First-principles data

1. TaNbRu6 [P4/mmm], neutral Ru vacancy (next to 4 Nb and 8 Ru), 32-atom cell, from the pure elements: SevenNet-0 (machine-learned potential) defect formation energy 2.0 eV
2. hcp Cu(0001) slab, 19.1-Å-thick slab: rSCAN (remark: doubtful: it includes the strain energy of another functional's geometry) E_surf 1.5 J/m² [observed: Cu (Fm-3m): mean surface energy = 1.67 J/m² (near melting point)]
3. InGaAsSb [R3m], (11-20) surface, 8.8 Å film: PET-OMAD-S (machine-learned potential) E_surf 0.4 J/m²
4. TaNb2Al9 [Immm], neutral H interstitial, 36-atom cell, from the pure elements: TPSS (remark: doubtful: it includes the strain energy of another functional's geometry) defect formation energy 0.7 eV
5. MoNbS2Se2 [P-6m2, #187], vanadium-for-molybdenum substitution, 1 out of 4: rev-vdW-DF2 substitutional energy 0.2 eV
6. CN3Ti8 [C222, #21]: PBEsol electronic density of states near the Fermi level (within about 0.4 eV) 0.504 states/eV per atom, mixing energy relative to Ti2N and Ti2C in the I41/amd structure -6.504 meV atom⁻¹
7. Cl3Ni3P3Te [R3, #146]: PBE+D3(BJ) atomic volume 20 Å³/atom
8. BiNaSSe(11-20) slab [R3m, #160], 4.1-Å-thick slab: HSE06@PBE electron affinity 2.6 eV
9. BiCuSeTe [Pmc21, #26]: PW91 (remark: doubtful) electronic density of states near the Fermi level (within about 0.2 eV) 0.088 states/eV per atom
10. ordered Al0.75Ga0.25N [Pm-3m, #221], carbon-for-nitrogen substitution (C_N) (next to 6 Al), 1 out of 16: PBEsol computed largest eigenvalue gap in the neighborhood of the Fermi level 1.455 eV, computed energy of the lowest unoccupied state relative to the highest occupied state 0.000 eV [observed: Al0.75Ga0.25N (alloy, P63mc): band gap = 5.2 eV (film, doped, 295 K, photoluminescence)]
11. ordered Hf0.5Zr0.5Si(010) slab [P21/m, #11], 7.6-Å-thick slab: PW91 (remark: doubtful: it includes the strain energy of another functional's geometry) E_surf 1.9 J/m²
12. rock-salt BN: GFN1-xTB (tight binding) highest phonon frequency at q = 0 for the cell used in the calculation 842.2 cm⁻¹
13. Ru-Cu-Al compound RuCuAl4 [P4/mmm, #123], (101) facet, 13.4-Å-thick slab: PBE (remark: doubtful) electronic density of states near the Fermi level (within about 0.2 eV) 0.426 states/eV per atom
14. Hf2InC MAX phase [P63/mmc], neutral C vacancy, 32-atom cell, from the pure elements: PET-MAD-S 1.6 (machine-learned potential) defect formation energy 3.6 eV
15. Ni-Ag compound NiAg [P-6m2, #187], (11-20) facet, 5.5-Å-thick slab: PET-OMat-S (machine-learned potential) E_surf 1.2 J/m²
16. Mg3Ni20B6 (magnesium nickel boride) [Fm-3m, #225], cobalt-for-nickel substitution (Co_Ni) (14-fold site), 1 out of 20: RPBE (remark: doubtful) electronic density of states near the Fermi level (within about 0.4 eV) 0.776 states/eV per atom, spin polarisation in the vicinity of the Fermi level -13.08 %